Calculated properties

PtN2 (Pa-3), Zr substituting for Pt, 1 in 8 by PBE0 → calculated maximum bandgap in the neighbourhood of the Fermi energy 2.296 eV, calculated electronic gap between occupied and empty levels 2.296 eV
orthorhombic V2O5 (No. 59), As dopant on a vanadium site, 1 in 8 by DD-RSH-CAM → calculated maximum bandgap in the neighbourhood of the Fermi energy 4.175 eV, calculated electronic gap between occupied and empty levels 4.175 eV [expt.: undoped V2O5 (Pmmn): band gap 2.34 eV]
AlKSiO4 (No. 82) by SOGGA11-X → calculated maximum bandgap in the neighbourhood of the Fermi energy 8.342 eV, calculated electronic gap between occupied and empty levels 8.342 eV
K5LiSb2 (R-3m) by r2SCAN → calculated maximum bandgap in the neighbourhood of the Fermi energy 1.064 eV, calculated electronic gap between occupied and empty levels 1.064 eV
SnB2O3F2 (No. 157), Al dopant on a Sn site, 1 in 8 by HSE06 → calculated maximum bandgap in the neighbourhood of the Fermi energy 2.991 eV, calculated electronic gap between occupied and empty levels 2.991 eV, M_tot per cell 1 μ_B, highest spin magnetic moment among all atomic sites 0.194 μ_B [expt.: undoped SnB2O3F2 (P31m): band gap 5.1 eV (powder, UV-vis reflectance)]
chalcopyrite CdSiAs2 (No. 122), Ir dopant on a Cd site, 1 in 10 by r2SCAN → calculated maximum bandgap in the neighbourhood of the Fermi energy 0.397 eV, calculated electronic gap between occupied and empty levels 0.000 eV [expt.: undoped CdSiAs2 (chalcopyrite, I-42d): band gap 1.55 eV]
perovskite URbO3, Tl dopant on a Rb site, 1 in 7 by HSE06 (remark: doubtful) → calculated maximum bandgap in the neighbourhood of the Fermi energy 3.340 eV
AlInP2 (No. 8) by LDA → calculated maximum bandgap in the neighbourhood of the Fermi energy 1.441 eV, calculated electronic gap between occupied and empty levels 1.441 eV [expt.: Al0.5In0.5P (alloy, F-43m): smallest direct gap 2.69 eV (film, 5 K)]